VW (Pm-3m); PBEsol; ρ 13.75 g/cm³; average nearest-neighbor distance ⟨d_NN⟩ 2.641 angstrom; average bond length from V to its 8 closest atoms 2.641 angstrom; average bond length from W to its 8 closest atoms 2.641 angstrom
Se2S (P1); PBE+D3(BJ); ρ 4.404 g/cm³; average nearest-neighbor distance ⟨d_NN⟩ 2.269 angstrom; average bond length from Se to its 2 closest atoms 2.352 angstrom; average bond length from S to its 2 closest atoms 2.269 angstrom
SnGeCSi5 (Amm2); PBEsol; ρ 4.002 g/cm³; average nearest-neighbor distance ⟨d_NN⟩ 2.201 angstrom; unit-cell parameter a 3.596 angstrom; unit-cell parameter b 8.153 angstrom; c-axis length 9.730 angstrom; average bond length from Ge to its 4 closest atoms 2.599 angstrom
Cd3Ga2GeO8 (Cm); LDA; ρ 6.824 g/cm³; average nearest-neighbor distance ⟨d_NN⟩ 1.964 angstrom; unit-cell parameter a 17.48 angstrom; unit-cell parameter b 3.060 angstrom; c-axis length 6.279 angstrom; conventional-cell β 101.2 °
Rb2NaAgTi2O6 (C2); PBEsol; ρ 4.554 g/cm³; average nearest-neighbor distance ⟨d_NN⟩ 2.081 angstrom; unit-cell parameter a 5.903 angstrom; unit-cell parameter b 11.06 angstrom; c-axis length 5.533 angstrom; conventional-cell β 95.05 °
AlIn (P4/mmm); PBEsol; ρ 5.568 g/cm³; average nearest-neighbor distance ⟨d_NN⟩ 3.027 angstrom; average bond length from Al to its 12 closest atoms 3.107 angstrom; average bond length from In to its 12 closest atoms 3.107 angstrom
AlGaNP (Pmn21); PBEsol; ρ 3.883 g/cm³; average nearest-neighbor distance ⟨d_NN⟩ 2.024 angstrom; unit-cell parameter a 3.472 angstrom; unit-cell parameter b 6.169 angstrom; c-axis length 5.657 angstrom; ⟨d_NN⟩ for Ga 2.014 angstrom
Al3InO6 (Pc); PBEsol; ρ 5.263 g/cm³; average nearest-neighbor distance ⟨d_NN⟩ 1.903 angstrom; unit-cell parameter a 4.960 angstrom; unit-cell parameter b 5.107 angstrom; c-axis length 8.767 angstrom; conventional-cell β 124.0 °
Cd2SiGeO6 (R-3); PBEsol; ρ 7.135 g/cm³; average nearest-neighbor distance ⟨d_NN⟩ 1.906 angstrom; unit-cell parameter a 5.177 angstrom; c-axis length 12.68 angstrom; average bond length from Cd to its 3 closest atoms 2.194 angstrom
orthorhombic LaScO3 (Pnma); PBEsol; ρ 5.876 g/cm³; average nearest-neighbor distance ⟨d_NN⟩ 2.147 angstrom; unit-cell parameter a 5.773 angstrom; unit-cell parameter b 8.047 angstrom; c-axis length 5.642 angstrom; average bond length from Sc to its 6 closest atoms 2.099 angstrom [lab value: density = 5.786 g/cm³ (perovskite, from unit-cell volume), a = 5.791, b = 8.095, c = 5.68 Å (diffraction, on the paper's own axes)]
PtPdSi2 (Pm); PBEsol; ρ 10.08 g/cm³; average nearest-neighbor distance ⟨d_NN⟩ 2.427 angstrom; unit-cell parameter a 5.570 angstrom; unit-cell parameter b 3.533 angstrom; c-axis length 11.97 angstrom; conventional-cell β 90.05 °
Ba3SrF4I4 (I4mm); PBE; ρ 4.758 g/cm³; average nearest-neighbor distance ⟨d_NN⟩ 2.912 angstrom; unit-cell parameter a 6.374 angstrom; c-axis length 18.61 angstrom; average bond length from Ba to its 4 closest atoms 2.711 angstrom; average bond length from Sr to its 4 closest atoms 2.518 angstrom